First-principles data

## Pb₂SnI₆ (R3̄m)
r2SCAN+rVV10 results
volume: 41.8 Å³ per atom

## RbCrF₆ (R3̄), biaxially strained by -3.6% in the (0001) plane, cell otherwise fixed
r²SCAN results
remark: without LO-TO splitting
highest zone-center phonon: 669 cm⁻¹

## Si2CSn (Fmm2)
r²SCAN results
lattice constant a: 3.677 Å
lattice constant b: 8.951 Å
lattice constant c: 9.069 Å
density: 4.159 g/cm³
mean distance to the nearest neighbour: 1.994 Å
shortest distance from Si to its first shell of neighbours: 1.918 Å

## KScTe2 (R-3m)
HISS results
calculated band gap: 1.95 eV

## Ca₄Zn₃HgAs₄ (P1)
MACE-MPA-0 (machine-learned potential) results
formation energy: -0.72 eV per atom

## ScAu4Sn (P6/mmm)
LDA results
density of states within about 0.2 eV of the Fermi level: 0.422 states/eV per atom

## alpha-copper(I) gallium oxide, under uniaxial strain of +1.6% in the [0001] direction
LDA results
lowest optical phonon at the zone centre (negative if imaginary): 135.4 cm⁻¹
mean electronic relative permittivity: 6.052
long-wavelength refractive index (mean over directions): 2.460
birefringence (extraordinary less ordinary index): -0.299

## Na₂ScInI₄Br₂ (P1̄)
r²SCAN results
calculated band gap: 2.04 eV

## Au₂AsPO₈ (C2)
rMGGAC results
electron effective mass: 3.28 electron masses

## K₂V₂Br₅Cl (Amm2)
r²SCAN results
remark: not the ground state; doubtful
electron effective mass: 1.01 electron masses

## ZrSeS₄ (P2/m)
r2SCAN+D3(BJ) results
volume: 22.1 Å³ per atom

## B₃As₂Sb (Imm2), under uniaxial strain of +3% in the [010] direction
MACE-MPA-0 (machine-learned potential) results
energy relative to the unstrained cell: 7.136 meV/atom
uniaxial stress, positive in tension: 4.975 GPa

## Rb₂TiBr₄Cl₂ (I4/mmm)
optB88-vdW results
formation energy: -1.97 eV per atom

## NbCoGa₂ (P4/mmm)
PBEsol+SOC results
magnetic moment: 0.09 μB per atom

## VMoSe₃Te (P3m1)
rVV10 results
volume: 22.4 Å³ per atom

## ordered Sc₀.₅Al₀.₅N (C2/m)
PBEsol results
formation energy: -1.60 eV per atom

## PdCd₂ (P3̄m1)
PBEsol results
formation energy: -0.18 eV per atom

## magnesium metasilicate ilmenite
r²SCAN results
lowest optical phonon at the zone centre (negative if imaginary): 289.6 cm⁻¹
mean electronic relative permittivity: 2.997
long-wavelength refractive index (mean over directions): 1.731
experiment: MgSiO3 (Pbca): electronic permittivity = 2.69 (along b, 60 K, polarised infrared reflectance); MgSiO3 (clinoenstatite, P21/c): refractive index = 1.66 (at 589 nm)

## Co₂AlSi (Fm3̄m)
HISS results
volume: 10.7 Å³ per atom

## InBiSb₂O₆ (Pc)
r²SCAN results
remark: doubtful: the cell and its end members may not have kept one structure
energy of mixing from BiSbO3 and InSbO3 in the Pna21 structure: 23.80 meV/atom

## Zn3CdO2S2 (C2)
MACE-MPA-0+D3(BJ) (machine-learned potential) results
bulk modulus: 91 GPa

## Lu₄C₃ (I4̄3d), using the Sc₄C₃ cell parameters
r²SCAN results
lowest optical phonon at the zone centre (negative if imaginary): 88.79 cm⁻¹

## Sc₂SSeH₂ (P3̄m1)
SCAN results
volume: 13.3 Å³ per atom

## Na₃MnH₆ (R3̄)
HSEsol results
calculated band gap: 2.41 eV

## Na₂InSbI₅Br (P1)
r²SCAN results
mean distance from Br to its 4 nearest neighbours: 3.050 Å

## Ba₂CoGa (R3m)
PBEsol results
volume: 33.1 Å³ per atom

## ordered In₀.₅Al₀.₅N (I4̄2d), under uniaxial strain of -1.5% in the [001] direction
PBEsol on HSE06 bands with spin–orbit coupling results
electron mobility at 300 K (mean over directions): 685.6 cm²/(V s)
electron mobility at 300 K (along the stress): 619.6 cm²/(V s)
electron mobility at 300 K (across the stress, on average): 718.6 cm²/(V s)
hole mobility at 300 K (mean over directions): 51.01 cm²/(V s)
hole mobility at 300 K (along the stress): 75.95 cm²/(V s)
hole mobility at 300 K (across the stress, on average): 38.55 cm²/(V s)

## In₂Ga₅As₇ (I4̄m2)
PBEsol results
remark: without LO-TO splitting
highest zone-center phonon: 265 cm⁻¹

## SrPbSb₂O₄Cl₂ (Amm2)
HSE06 results
formation energy: -1.72 eV per atom

## Zr2SSeTe2 (P3m1), -0.8% uniaxial strain along [11-20]
HSE06+D3(BJ) results
calculated band gap: 0.00 eV

## Ti₂Al (P6₃/mmc)
r²SCAN results
volume: 16.5 Å³ per atom

## germanium(IV) selenide (R3̄m)
r2SCAN+rVV10 results
remark: doubtful: it relaxed to a cell whose proportions differ from the given one's by over 8%
volume: 23.5 Å³ per atom